With DFT-HSE06, we obtain for hexagonal Ga5BN6 (P-62m) a theoretical bandgap energy of 3.09 eV.
Calculations on monoclinic Fe-Co-Ni-Pt compound Fe3Co3NiPt (C2/m) with DFT-HSE06 (remark: doubtful: it relaxed to a cell whose proportions differ from the given one's by over 8%) yield a theoretical bandgap energy of 0.00 eV.
With DFT-PBEsol, we obtain for tetragonal Ti-Fe-In compound TiFe2In(110) (P4/mmm) (8.5 Å thin film) (remark: doubtful) a theoretical bandgap energy of 0.00 eV.
With DFT-HSE06, we obtain for rhombohedral ordered W1.5Mo1.5Al(10-10) (R32) (4.0 Å thin film) a theoretical bandgap energy of 0.00 eV.
With DFT (LDA), we obtain for an ultrathin sheet of monoclinic ordered MoS0.6Se1.4 (Cm) (2 layers thick) a theoretical bandgap energy of 1.16 eV.
Calculations on a (101) film of Ta4FeRh (about 8 Å thick, with Mn for the outermost Fe) with DFT-HSE06 yield a theoretical bandgap energy of 0.00 eV.
Calculations on monoclinic TiMoS4 (titanium molybdenum sulfide) (Cm) with r2SCAN+D3(BJ) yield a theoretical bandgap energy of 0.00 eV.
With DFT-HSE06, we obtain for a (100) slab of tetragonal LaRuIrP2 (lanthanum ruthenium iridium phosphide) (P4/nmm) (8.4 Å thin film) a theoretical bandgap energy of 0.00 eV.
With r2SCAN+SOC, we obtain for tetragonal Y-Pd-Al compound Y5PdAl4 (P4/mmm) a theoretical bandgap energy of 0.00 eV.
Calculations on a (11-20) slab of rhombohedral ScAgTe2 (scandium silver telluride) (R3m) (4.2 Å thin film) with DFT (LDA) yield a theoretical bandgap energy of 1.41 eV.
With TM, we obtain for trigonal ordered Mg0.5Hg0.5Te(11-20) (P3m1) (9.2 Å thin film) a theoretical bandgap energy of 1.66 eV.
Calculations on an ultrathin sheet of orthorhombic HBiSe2O6 (Cmc21) (1L) with HSE12 yield a theoretical bandgap energy of 5.35 eV.
Calculations on monoclinic Ta-Nb-V compound Ta3NbV (C2/m) with TASK yield a theoretical bandgap energy of 0.00 eV.
With HSE12s, we obtain for the (010) surface of InGaTe3 (Cc) (12.8 Å film) a theoretical bandgap energy of 1.59 eV.
Calculations on tetragonal Ca-Ag-In compound CaAg3In(100) (I4mm) (4.1 Å thin film) with r2SCAN+SOC yield a theoretical bandgap energy of 0.00 eV.
Calculations on tetragonal BaGeP2 (I-42d) with DFT-HSE06 yield a theoretical bandgap energy of 1.17 eV.
In experiments on bulk SiP (Cmc21), the band gap is 1.71 eV. Calculations on an ultrathin sheet of rhombohedral silicon monophosphide (SiP) (R-3m) (1L) with HISS yield a theoretical bandgap energy of 2.80 eV.
Calculations on RbCuO2 (P21/m) with DFT-HSE06 (remark: doubtful: two programs disagree under PBEsol) yield a theoretical bandgap energy of 3.01 eV.
Calculations on trigonal BaAlSiH (P3m1) with SCAN0 yield a theoretical bandgap energy of 2.00 eV.
In experiments on bulk InSbSe3 (Pnma), the band gap is 0.92 eV (optical measurement). Calculations on an ultrathin sheet of trigonal InSbSe3 (P3m1) (2 layers thick) with HLE17 yield a theoretical bandgap energy of 0.79 eV.
Calculations on rhombohedral LuTlPo2 (R-3m) with WC yield a theoretical bandgap energy of 0.36 eV.
With DFT-r2SCAN, we obtain for MoNi8 (I4/mmm) a theoretical bandgap energy of 0.00 eV.
Calculations on a (10-10) slab of rhombohedral Hf3N (hafnium nitride) (R-3c) (8.0 Å thin film) with HSE12s yield a theoretical bandgap energy of 0.00 eV.
With DFT-PBEsol, we obtain for tetragonal Y-Zr-Zn compound YZrZn2(110) (P4/mmm) (4.8 Å thin film) a theoretical bandgap energy of 0.00 eV.
In the lab, bulk Cr2N (P-31m) shows a band gap of 0 eV (metallic, no gap). Calculations on β-chromium heminitride(10-10) (4.1 Å thin film) with HSE12s yield a theoretical bandgap energy of 0.00 eV.
With DFT-PBEsol, we obtain for trigonal Ra2SrPo3(10-10) (P-3m1) (4.4 Å thin film) (remark: doubtful: the gap is so narrow that the bands may be crossed or inverted) a theoretical bandgap energy of 0.10 eV.
Calculations on Ag7AuAl2Sb (Cm) with DFT-HSE06 yield a theoretical bandgap energy of 0.00 eV.
Calculations on trigonal RbGaPH (P3m1) with HISS yield a theoretical bandgap energy of 2.89 eV.
Calculations on rhombohedral Y2Pt6P (yttrium platinum phosphide) (R-3m) with HSE03 yield a theoretical bandgap energy of 0.00 eV.
With r2SCAN+SOC, we obtain for orthorhombic Sr-La-Ag compound SrLa5Ag6 (Cmmm) a theoretical bandgap energy of 0.00 eV.
With HSEsol, we obtain for monoclinic Sc-Pt-In compound ScPt4In3 (C2/m) a theoretical bandgap energy of 0.00 eV.
Calculations on monoclinic Fe-Ni compound Fe3Ni8 (C2/m) with DFT-PBEsol yield a theoretical bandgap energy of 0.00 eV.